First-principles data

Calculations on Ge1 N4 Si2 in Imma (+1.6% (001) biaxial strain) with HSE06@PBE yield a computed band gap of 2.97 eV. Calculations on MgZnSe2 in Cm (-1.6% biaxial strain in the (100) plane) with PBEsol yield a m$_{h}$* (harmonic average over directions) of 0.381 m_e, a total energy per atom referenced to zero strain of 3.374 meV per atom and an average of the two in-plane principal stresses (tension taken as positive) of -1.347 GPa. With rev-vdW-DF2, we obtain for tin(II) oxide (SnO) in Cmc2$_{1}$ a V/N of 18.0 A^3/atom. Measurements on it find a volume of 19.88 Å³/atom (diffraction). With PET-MAD-S 1.6+D3(BJ) (machine-learned potential), we obtain for Mo3 S4 Se4 W1 in P3m1 (+3% axial strain in the [11$\bar{2}$0] direction) a V/N of 19.6 A^3/atom.